DFT results

LaCuGa₂ in Cmcm was studied in r²SCAN, where its lightness in the CIE L*a*b* color space equals 82, its colour parameter a* equals -1, its color parameter b* equals 3 and its C* value in CIELAB color space equals 3.

HgGaCl₄ in P1̄ was studied in r²SCAN+rVV10, where its formation energy per atom equals -1.2 eV per atom.

Within r²SCAN+rVV10, Ba₆PN₂F₃ in C2/m is found to have a C11 of 80.8 GPa, a C12 of 29.0 GPa, a C13 of 28.7 GPa, a C22 of 85.7 GPa, a C23 of 30.5 GPa and a C33 of 55.2 GPa.

Within r²SCAN, Ra2YIrO6 in Fm-3m is found to have an imaginary part of the interband dielectric function at 3 eV of 1.5 and an imaginary part of the interband dielectric function at 5 eV of 0.63.

Within r²SCAN, Sc3CuGa2 in P-3m1 is found to have an imaginary part of the interband dielectric function at 0.5 eV of 45, an imaginary part of the interband dielectric function at 0.75 eV of 15, an imaginary part of the interband dielectric function at 1 eV of 13, an imaginary part of the interband dielectric function at 1.25 eV of 21, an imaginary part of the interband dielectric function at 1.5 eV of 24 and an imaginary part of the interband dielectric function at 2 eV of 20.

Within r²SCAN+rVV10, Tl₃PaPu₃Se₈ in R3̄m is found to have a shortest Pa–Se bond length of 2.86 angstrom, a shortest Pu–Se bond length of 2.91 angstrom and a shortest Tl–Se bond length of 3.30 angstrom.

cobalt(II) telluride (CoTe) in P4/nmm was studied in HSE06, where its calculated bandgap equals 0.0 eV.

C₁₄H₁₇IO₃ in P1̄ was studied in r²SCAN+rVV10, where its mean atoms-in-molecules (AIM) basin volume for C equals 9.5 Å^3, its mean atoms-in-molecules (AIM) basin volume for H equals 6.6 Å^3, its mean atoms-in-molecules (AIM) basin volume for O equals 14.9 Å^3 and its mean atoms-in-molecules (AIM) basin volume for I equals 46.3 Å^3.

Cs₂Rb₅Au₃O₂ in I4/mmm was studied in r²SCAN, where its formation energy per atom equals -0.7 eV per atom.

Within r²SCAN+rVV10, C₁₀H₂₀CdN₁₀O₁₀ in P1̄ is found to have an electron effective mass m* of 18.00 m_e.

Within r²SCAN, ZrTi₄In in Cmmm (remark: metallic, and in good metals electrons carry most of the heat) is found to have a B/G ratio of 2.46, a longitudinal speed of sound of 5.16 km/s, a speed of sound (transverse waves) of 2.65 km/s, an average sound velocity of 2.97 km/s, a T_Debye of 331 K and a minimum lattice thermal conductivity of 0.82 W/m·K.

Ag₂RuO₄ in C2/m was studied in r²SCAN, where its magnetization M equals 0.0 μB per atom.

Na₂YPaS₄ in P2/m was studied in r²SCAN, where its mean atoms-in-molecules (AIM) basin volume for Na equals 9.3 Å^3, its mean atoms-in-molecules (AIM) basin volume for Y equals 14.7 Å^3, its mean atoms-in-molecules (AIM) basin volume for Pa equals 21.4 Å^3 and its mean atoms-in-molecules (AIM) basin volume for S equals 32.2 Å^3.

Within r²SCAN, Ti₂Ni₉Cu in P4/mmm is found to have a mean net atomic charge of Ti from Bader analysis of 1.45 e, a mean net atomic charge of Ni from Bader analysis of -0.33 e and a mean net atomic charge of Cu from Bader analysis of 0.02 e.

Within r²SCAN+rVV10 shifted to the HSE06 gap, C₁₅H₁₂ClFN₂O₅ in P1̄ is found to have a direct absorption edge (α = 1 μm⁻¹) of 3.09 eV, a calculated absorption edge offset above Eg of 0.00 eV, a direct absorption edge (α = 10 μm⁻¹) of 3.11 eV, a direct absorption coefficient at 589 nm of 0.00 per μm and a maximum theoretical PV efficiency for a 0.5-micrometer-thick absorber (direct absorption only) of 2.6 %.

Cs2GdYS4 in P-3m1 was studied in HSE06, where its calculated bandgap equals 3.1 eV.

WMo2Te2Se4 in P3m1 was studied in r²SCAN+SOC, where its spin splitting of the valence band equals 190 meV and its magnitude of the conduction-band spin splitting equals 19 meV.

Within r²SCAN, K3Mg2H7 in I4/mmm is found to have a mh* (ab plane) of 0.81 m_e and a c-axis hole effective mass of 18 m_e.

RbBeScTe₃ in Cmcm was studied in r²SCAN+SOC, where its spin splitting of the valence band equals 0.00 meV, its valence-band spin-splitting constant equals 0.00 eV Å, its magnitude of the conduction-band spin splitting equals 0.00 meV and its CB spin-splitting coefficient α equals 0.00 eV Å.

Ni₃ZnGa₂ in P4/mmm was studied in r²SCAN, where its 4p-projected electron count per Ga site in the occupied bands equals 2.5 and its gallium 4p band centre (filled states only, Fermi level at zero) equals -4.74 eV.

Within HSE06, PbSbO₂I in Cmcm is found to have a calculated smallest valence-to-conduction band separation at the same k-point of 2.77 eV, a calculated Eg^SOC of 2.34 eV and a calculated minimum vertical band gap in the presence of SOC of 2.57 eV. Measurements on PbSbO2I (alloy, I4/mmm) find a band gap of 2.48 eV (UV/Vis diffuse reflectance).

RuTeSe in P2₁3 was studied in r²SCAN+SOC, where its spin splitting of the valence band equals 37 meV, its valence-band spin-splitting constant equals 0.34 eV Å, its magnitude of the conduction-band spin splitting equals 0.00 meV and its CB spin-splitting coefficient α equals 0.07 eV Å.

Within r²SCAN, HfPd₄Zn₂Sn in P4/mmm is found to have a free-carrier plasma energy without interband screening of 5.46 eV, a lowest bare plasma energy over all polarisations of 4.67 eV, a lowest plasmon excitation energy of 12.96 eV, a −ε′/ε″ (633 nm) of 0.01, a solar absorptance at zero transmittance of 42 % and a daylight transmission at 10 nm thickness of 34 %.

MgFeTeO6 in P312 was studied in r²SCAN+U, where its shear modulus equals 60.2 GPa, its elastic modulus (E) equals 155 GPa, its transverse contraction ratio equals 0.29, its theoretical density equals 5.08 g/cm³, its bulk modulus equals 115 GPa and its elastic anisotropy index Aᵁ equals 0.41.

Ag₃Zn₄Al₂ in C2/m was studied in r²SCAN, where its mean atomic volume equals 16 A^3/atom.

BaAuGa₂Sn in I4mm was studied in r²SCAN, where its (ρλ)_max (worst transport axis) equals 32.0 ×10⁻¹⁶ Ω m².

KCu4Sb2 in R-3m was studied in r²SCAN, where its lightness in the CIE L*a*b* color space equals 70, its colour parameter a* equals -7, its color parameter b* equals -3 and its C* value in CIELAB color space equals 8.

Within r²SCAN, V₃CoRh₂ in Cmmm is found to have a shear modulus of 86.7 GPa, an elastic modulus (E) of 229 GPa, a transverse contraction ratio of 0.32, a theoretical density of 8.92 g/cm³, a bulk modulus of 210 GPa and an elastic anisotropy index Aᵁ of 1.1.

Within r²SCAN, V6Ni16Si7 in Fm-3m is found to have a formation energy per atom of -0.5 eV per atom.

Within r²SCAN, Bi₆VO₁₂ in R3̄ is found to have a (ρλ)_max (worst transport axis) of 86.5 ×10⁻¹⁶ Ω m².

Within r²SCAN, YbPd₂Si in Pnma is found to have an ε1 at 633 nm of 0.99 and an imaginary part of the relative permittivity at 633 nm of 18.

Within r²SCAN+rVV10, Mg₃BiSb in P1̄ is found to have a C11 of 74.3 GPa, a C12 of 17.0 GPa, a C13 of 24.9 GPa, a C22 of 60.9 GPa, a C23 of 17.1 GPa and a C33 of 64.9 GPa.